DFT results

Q: What does vdW-DF-cx give for CaHI in P4/nmm?
A: The average volume per atom is 22.9 Å³ per atom.
Measurements on CaHI (P4/nmm) find a volume of 24.70 Å³/atom (diffraction).

Q: What does DFT-r2SCAN give for Ba₂BeSi₂O₇ in P4̄2₁m, tetragonal?
A: The magnetic moment per atom is 0.00 Bohr magnetons per atom.

Task: estimate the DFT-r2SCAN result for Si2N3H in Cmc21.
Answer: average volume per atom 10.0 Å³ per atom

Task: estimate the r²SCAN+U result for Fe₂OF₄ in P2/m, monoclinic.
Answer: D_calc 3.60 g/cm³ and energy relative to competing phases 32 meV/atom

Task: estimate the r²SCAN+rVV10 result for PaTaO₅ in C2/c, monoclinic.
Answer: D_calc 8.28 g/cm³ and cohesive energy of the solid 7.72 eV per atom

Task: estimate the r²SCAN+U result for La2CuFeO6 in R-3.
Answer: heat of formation -2.51 eV per atom

Task: estimate the r²SCAN+U result for K4V7SbO20 in Pc.
Answer: heat of formation -2.37 eV per atom

Task: estimate the DFT-PBE result for Hf₅Sn₂S₁₂ in C2/m, monoclinic.
Answer: average volume per atom 26.6 Å³ per atom

Q: What does r²SCAN+U give for CoTcO₄ in C2/m, monoclinic?
A: The shear elastic modulus is 84 GPa and the modulus of elasticity is 218 GPa.

Q: What does r²SCAN+rVV10 give for gray As in R-3m?
A: The average volume per atom is 21.9 Å³ per atom.
Experiment gives it a volume of 21.33 Å³/atom (78 K, diffraction).

Task: estimate the DFT-PBE result for Pt3Al3Si4 in Im-3m.
Answer: average volume per atom 16.0 Å³ per atom

Q: What does DFT-HSE06 give for Au₂SbS₂ in C2/m, monoclinic?
A: The calculated smallest direct band-gap energy Eg,dir is 1.63 eV.

Task: estimate the DFT-r2SCAN result for PuF4 in I41/amd.
Answer: average volume per atom 15.4 Å³ per atom

Q: What does r²SCAN+rVV10 give for VReO₆ in P1, triclinic?
A: The heat of formation is -2.01 eV per atom.

Q: What does DFT-r2SCAN give for Sr₂ScRuO₆ in I4/m, tetragonal?
A: The calculated bandgap is 0.79 eV.

Task: estimate the DFT-HSE06 result for Cs₂Sn₂Se₅ in I4̄2m, tetragonal.
Answer: calculated bandgap 2.14 eV